Computed values

Task: estimate the r²SCAN result for CaAg₂ (Imma) (+2% equibiaxial strain in (001)) (remark: doubtful: the k-mesh, or the interpolation on it, may be too coarse).
Answer: density of states N(E) averaged over approximately EF ± 0.2 eV 0.379 states/eV per atom

Task: estimate the GGA-PBEsol result for Hf4Pt3Au (Pm) (remark: without LO-TO splitting).
Answer: highest-frequency Γ mode without LO–TO splitting 165 cm-1

Q: What does optB86b-vdW give for C₁₂H₂₄N₂Se₂ (P1̄)?
A: The calculated Eg^dir is 1.619 eV.

Q: What does PET-OMat-S (machine-learned potential) give for RhCo₇ (P6̄m2)?
A: The ΔEf is 0.02 eV atom⁻¹.

Task: estimate the GGA-PBEsol result for Y2Si2O7 (Fd-3m) (+1% uniaxial strain along [110], other dimensions held).
Answer: strain energy 1.215 meV per atom and tension-positive uniaxial stress 4.043 GPa

Task: estimate the SevenNet-0 (machine-learned potential) result for ordered Zr₀.₅Ti₀.₅GeO₄ (I4̄) (+1.2% equibiaxial strain in (001)).
Answer: volume 10.4 Å³/atom

Q: What does r²SCAN give for CaGa₄O₇ (C2/c) (uniaxial [010] strain of +1.5%)?
A: The conduction-band effective mass is 0.36 m_e.

Task: estimate the MACE-MPA-0+D3(BJ) (machine-learned potential) result for CaBiSe2Br (C2/m) (-0.75% biaxial strain in the (001) plane).
Answer: strain energy 0.706 meV per atom and average in-plane normal stress (+ tensile, − compressive) -0.523 GPa

Q: What does GGA-PBEsol give for Ir₃RuCu₂ (P4mm)?
A: The density of states N(E) averaged over approximately EF ± 0.2 eV is 0.805 states/eV per atom.

Task: estimate the WC result for SrMgPt₂Si₂ (P3̄m1).
Answer: density of states N(E) averaged over approximately EF ± 0.2 eV 0.375 states/eV per atom

Q: What does r²SCAN give for Pd8TeS (P-4)?
A: The density of states N(E) averaged over approximately EF ± 0.2 eV is 0.458 states/eV per atom.

Q: What does PET-OMAD-S (machine-learned potential) give for HfGa2-type TiAl₂ (+0.75% equibiaxial strain in (001))?
A: The strain energy is 1.089 meV per atom and the average in-plane normal stress (+ tensile, − compressive) is 1.500 GPa.

Q: What does LAK give for Ca3HfTiO7 (I4mm) (at 4 GPa)?
A: The calculated Eg^dir is 2.792 eV.

Q: What does DFT-LDA give for PtP (R3̄m) (-4.5% biaxial strain parallel to (0001), zero out-of-plane strain)?
A: The density of states N(E) averaged over approximately EF ± 0.2 eV is 0.551 states/eV per atom and the mean Fermi velocity ⟨vF⟩ is 5.719 10⁵ m/s.

Q: What does HSE give for RuAgF₆ (P3̄1c) (pressurized to 10 GPa)?
A: The calculated bandgap is 1.89 eV.

Task: estimate the GGA-PBEsol result for hexagonal strontium nickelate (+2.4% biaxial strain parallel to (112̄0), zero out-of-plane strain).
Answer: strain energy 10.51 meV per atom and average in-plane normal stress (+ tensile, − compressive) 5.664 GPa

Task: estimate the GGA-PBEsol result for UNi₄Zn (F4̄3m) (+2.4% equibiaxial strain in (001)).
Answer: density of states N(E) averaged over approximately EF ± 0.2 eV 1.024 states/eV per atom, strain energy 10.43 meV per atom and average in-plane normal stress (+ tensile, − compressive) 5.321 GPa

Q: What does v2-sregTM give for Ru₇Al (Fm3̄m) (lattice parameters set to Co₇Al values)?
A: The density of states N(E) averaged over approximately EF ± 0.2 eV is 0.814 states/eV per atom.

Q: What does DFT-LDA give for MoReTe4 (P-6m2) (at 6 GPa)?
A: The density of states N(E) averaged over approximately EF ± 0.2 eV is 0.546 states/eV per atom.

Task: estimate the GGA-PBEsol result for LaCu₂Ga₂ (P4/nmm).
Answer: compression modulus 96 GPa

Task: estimate the PET-MAD-S 1.6 (machine-learned potential) result for RaSb₂O₆ (P3̄1m) (+3% equibiaxial strain in (0001)).
Answer: strain energy 19.88 meV per atom and average in-plane normal stress (+ tensile, − compressive) 6.424 GPa

Task: estimate the RPA@PBEsol result for Ni₃AuO (Pm3̄m) (remark: doubtful: it includes the strain energy of another functional's geometry).
Answer: ΔEf -0.24 eV atom⁻¹

Q: What does rev-vdW-DF2 give for ordered RuSi₀.₅Ge₀.₅ (P3m1)?
A: The calculated bandgap is 0.00 eV.
Experiment gives RuSi0.5Ge0.5 (alloy, P213) a band gap of 0.2 eV (electrical transport).

Q: What does WC give for PdPtNi₄B₂ (Amm2)?
A: The density of states N(E) averaged over approximately EF ± 0.2 eV is 0.661 states/eV per atom.